Simulation summary

Compound; Space group; Case; Method; Remark; Result; experiment
Ta2W4Mo; R-3m; +1.6% uniaxial strain along [0001]; DFT-r2SCAN; -; "lattice parameter along the a axis 4.483 angstrom; c-axis lattice parameter 19.84 angstrom; mass per unit volume 17.21 g/cc; mean distance to the closest neighbouring atom 2.734 angstrom; minimum first-shell distance around Mo 2.751 angstrom; longest center-to-vertex distance in the Mo coordination polyhedron 2.803 angstrom"; -
rhombohedral WNa3O3F3; R3, No. 146; -1.2% uniaxial strain parallel to [0001]; PET-MAD-S 1.6 (machine-learned potential); -; volume per atom 13.1 Å^3/atom; -
rhombohedral TiAl2BaO6; R-3, No. 148; -; DD-r²SCANH; -; computed minimum direct band gap 6.665 eV; -
monoclinic Sn3SiGe4; Cm, No. 8; under 2 GPa; DFT (LDA); -; DOS near EF (about ±0.2 eV) 0.072 states/eV per atom; -
triclinic ZnBeSi2Sb3P; P1, No. 1; -; DFT (LDA); -; computed bandgap energy 0.68 eV; -
tetragonal SiGeS4; I4_1/a, No. 88; -; HSE06+D3(BJ); -; computed bandgap energy 2.28 eV; -
rhombohedral Sn2NaCsCl6; R3, No. 146; -; SG4; -; computed minimum direct band gap 3.122 eV; -
cubic AuBa2P; Fm-3m, No. 225; -; DFT-PBEsol; -; formation energy -0.87 eV atom⁻¹; -
trigonal Zn3Be3SeTe5; P3m1, No. 156; -; DFT-r2SCAN; -; formation energy -0.54 eV atom⁻¹; -
rhombohedral SnCdPb3S5; R3m, No. 160; -0.5% uniaxial strain parallel to [0001]; DFT-r2SCAN; -; lowest Γ-point phonon frequency excluding acoustic modes (imaginary reported as negative) 25.52 cm⁻¹; -
tetragonal Hf2Ge; I4/mcm, No. 140; [001], [110] shear strain component = +4.5%; DFT-PBEsol; without LO-TO splitting; highest Γ-point phonon frequency 261 cm⁻¹; -
monoclinic Sn3PdCa2; Cm, No. 8; -; DFT-PBEsol; -; formation energy -0.67 eV atom⁻¹; -
Cs2AgBiBr6; Fm-3m; at 4 GPa; DFT-PBEsol; -; bulk elastic modulus 47 GPa; Cs2AgBiBr6 (Fm-3m) at ambient pressure: bulk modulus 27.3 GPa
tetragonal AlRhRuNb; I-4m2, No. 119; keeping the NbRuNiAl lattice; DFT-r2SCAN; without LO-TO splitting; highest Γ-point phonon frequency 358 cm⁻¹; -
triclinic VMgAgSO3; P1, No. 1; -; DFT-r2SCAN; without LO-TO splitting; highest Γ-point phonon frequency 870 cm⁻¹; -
rhombohedral Al3In2P4Sb; R3m, No. 160; +1% equibiaxial strain in (11-20); DSH; -; computed bandgap energy 1.16 eV; -
tetragonal Mg2NaCsP2; P4mm, No. 99; -; DFT-r2SCAN; -; "mean phonon thermal conductivity κph at a temperature of 300 K 1.995 W/(m·K); lattice thermal conductivity perpendicular to the c axis at room temperature 2.600 W/(m·K); κL,c(300 K) 0.785 W/(m·K); average κL at room temperature (isotopically pure) 2.008 W/(m·K)"; -
trigonal AlIn2N3; P3m1, No. 156; -3% equibiaxial strain in (0001); PET-MAD-S 1.6 (machine-learned potential); -; "mean phonon thermal conductivity κph at a temperature of 300 K 69.06 W/(m·K); lattice thermal conductivity perpendicular to the c axis at room temperature 79.00 W/(m·K); κL,c(300 K) 49.19 W/(m·K); average κL at room temperature (isotopically pure) 69.56 W/(m·K)"; -
monoclinic Al3Ni; C2/m, No. 12; [100] axis strained by +2%, remaining dimensions unchanged; MEAM (force field); without LO-TO splitting; highest Γ-point phonon frequency 391 cm⁻¹; -
tetragonal Al4Ir5W; P4/mmm, No. 123; -; DFT-PBEsol; -; bulk elastic modulus 264 GPa; -
rhombohedral AlGa3N2Sb2; R3m, No. 160; -; SevenNet-0 (machine-learned potential); doubtful: it relaxed to a cell whose proportions differ from the given one's by over 8%; formation energy -0.07 eV atom⁻¹; -
cubic HgBe3Te4; P-43m, No. 215; -3% equibiaxial strain in (110); DFT-PBEsol; without LO-TO splitting; highest Γ-point phonon frequency 509 cm⁻¹; -
tetragonal GaSr2O4; I4/mmm, No. 139; -; HSE12s; -; lowest Γ-point phonon frequency excluding acoustic modes (imaginary reported as negative) 108.7 cm⁻¹; -
orthorhombic Zn4SSe2Te; Pmm2, No. 25; -; DFT-PBEsol; -; computed bandgap energy 1.03 eV; -
monoclinic Al3AgCu2S6; C2, No. 5; -; DSH; -; computed bandgap energy 3.29 eV; -
tetragonal AgCsH3; I4/mmm, No. 139; -; DFT-PBEsol; without LO-TO splitting; highest Γ-point phonon frequency 1647 cm⁻¹; -
tetragonal GaAg2BaGe; I-4m2, No. 119; -; DFT-r2SCAN; -; "DOS near EF (about ±0.2 eV) 0.487 states/eV per atom; direction-averaged ωp 5.143 eV; free-carrier plasma energy in the ab plane 5.874 eV; ωp ∥ c 3.214 eV; bulk resistivity × MFP, directional mean 13.65 10⁻¹⁶ Ω m²; ρλ perpendicular to the c-axis 10.57 10⁻¹⁶ Ω m²"; -
trigonal Zr2YN3; P-3m1, No. 164; -; DFT (LDA); -; formation energy -2.41 eV atom⁻¹; -
orthorhombic AlMnGe; Pnma, No. 62; keeping the MnAlSi lattice; DFT-HSE06; -; computed bandgap energy 1.72 eV; unstrained AlMnGe (P4/nmm): band gap 0 eV (metallic, no gap)
cubic SnCoLa3; Pm-3m, No. 221; -; OFR2; -; formation energy -0.51 eV atom⁻¹; -
trigonal Ga4N3As; P3m1, No. 156; -1.5% equibiaxial strain in (10-10); DFT-r2SCAN; doubtful; E_strain 4.765 meV atom⁻¹; -
tetragonal RbCs3Te2; P-4m2, No. 115; +0.75% equibiaxial strain in (001); vdW-DF3-opt1; without LO-TO splitting; highest Γ-point phonon frequency 84 cm⁻¹; -